Computed values

* ZrGeO4 in Cmmm, +1.5% biaxial strain in the (001) plane: SG4 atomic volume 11.3 Å3/atom; vs experiment: unstrained ZrGeO4 (I41/a): volume = 10.41 Å³/atom (diffraction)
* Mg2ScSn in P4/mmm, at 4 GPa: LAK atomic volume 20.9 Å3/atom
* BaInPtSn2 in Imm2, #44, biaxial ε_∥ = +0.8%, (001) plane: r2SCAN meta-GGA atomic volume 27.3 Å3/atom
* HfPt4 in I4/m, #87: SevenNet-l3i5 (machine-learned potential) atomic volume 16.3 Å3/atom
* BGa2P3 in P3m1, #156, biaxial ε_∥ = -1.5%, (0001) plane: PET-OMat-S (machine-learned potential) atomic volume 17.3 Å3/atom
* ordered ZnSe0.5Te0.5 in P3m1, #156, 1 GPa: Stillinger-Weber (force field) atomic volume 25.2 Å3/atom
* H6Na2Pd in Fm-3m, #225: GGA-PBEsol atomic volume 10.6 Å3/atom
* AlGaIn4P2Sb4 in P1, #1: HSE06 hybrid DFT atomic volume 29.6 Å3/atom